DFT results

1. NbYB4 in Pbam, orthorhombic: DFT (r2SCAN) E_form -0.68 eV/atom
2. SnCaLi2S4 in I-42m, tetragonal: DFT (r2SCAN) E_form -1.36 eV/atom
3. BiK in P4/mmm, tetragonal: vdW-DF-cx E_form -0.36 eV/atom
4. HgPbCs2Br6 in Fm-3m, cubic: r2SCAN+rVV10 E_form -1.32 eV/atom
5. WZn3O6 in R-3, rhombohedral: hybrid DFT (HSE06) E_form -1.69 eV/atom
6. Bi3Sr in Pm-3n, cubic: DFT (PBE) E_form -0.27 eV/atom
7. Cu3YTe3 in R-3, rhombohedral: r2SCAN+rVV10 E_form -0.60 eV/atom
8. Ga2Rh2La in P4/nmm, tetragonal: DFT (r2SCAN) E_form -0.89 eV/atom
9. RuNb2 in P-3m1, trigonal: DFT (r2SCAN) E_form -0.13 eV/atom
10. SrPo6Te2 in P21, monoclinic: DFT (r2SCAN) E_form -0.43 eV/atom
11. InYbLi2 in Fm-3m, cubic: DFT (PBE) E_form -0.25 eV/atom
12. WCsO2F3 in Ima2, orthorhombic: DFT (r2SCAN) E_form -2.82 eV/atom
13. potassium nitrite in Imm2, orthorhombic: DFT (r2SCAN) E_form -0.98 eV/atom [expt.: KNO2 (monoclinic): formation enthalpy = -354 kJ/mol]
14. Ti5C3O2 in R-3m: r2SCAN+rVV10 E_form -1.81 eV/atom
15. CaBa2H2Te2 in I4/mmm, tetragonal: DFT (r2SCAN) E_form -1.37 eV/atom
16. Lu3Rb5F14 in P4/mnc, tetragonal: DFT (r2SCAN) E_form -3.75 eV/atom
17. SrGeTeS in Pmn21, orthorhombic: DFT (r2SCAN) E_form -1.17 eV/atom
18. LiSrAs in P63/mmc: r2SCAN+rVV10 E_form -1.22 eV/atom
19. In6Pt2Pd in P-3m1, trigonal: DFT (r2SCAN) E_form -0.56 eV/atom
20. IrRuCsAs2 in I-4m2, tetragonal: DFT (r2SCAN) E_form -0.58 eV/atom
21. Sn2ZnMgY2 in Immm, orthorhombic: DFT (r2SCAN) E_form -0.63 eV/atom
22. CuZrGe in Pnma, orthorhombic: DFT (r2SCAN) E_form -0.64 eV/atom
23. Hg4BClF3 in Pm: r2SCAN+rVV10 E_form -1.44 eV/atom
24. RhScP in P63/mmc, hexagonal: DFT (r2SCAN) E_form -1.22 eV/atom
25. NbMoO7Cl in P1, triclinic: r2SCAN+rVV10 E_form -1.75 eV/atom
26. SnPbS3 in Pnma, orthorhombic: HSE06+D3 E_form -0.57 eV/atom
27. α-tetraphosphorus tetrasulfide in C2/c, monoclinic: r2SCAN+rVV10 E_form -0.16 eV/atom [expt.: P4S4 (phase not stated): formation enthalpy = -170.5 kJ/mol (298 K)]
28. BeB2C2 in Pmm2, orthorhombic: DFT (r2SCAN) E_form 0.02 eV/atom
29. CuLi2As in F-43m, cubic: DFT (r2SCAN) E_form -0.54 eV/atom
30. strontium orthoplumbate in Pbam, orthorhombic: hybrid DFT (HSE06) E_form -2.05 eV/atom [expt.: formation enthalpy = -1565 kJ/mol (powder, 298.15 K, isoperibol solution calorimetry in 6M HCl)]
31. Mo3Si4 in I4/mmm, tetragonal: DFT (r2SCAN) E_form -0.41 eV/atom
32. InFeRh2 in P4/mmm, tetragonal: DFT (r2SCAN) E_form -0.37 eV/atom